Calculated properties

C3H5N3O4 in #9; PET-MAD-S 1.6+D3(BJ) (machine-learned potential) (remark: without LO-TO splitting); maximum zone-center phonon frequency (no LO-TO splitting) 3323 cm^-1; vs experiment: highest zone-centre phonon 3142 cm⁻¹ (infrared)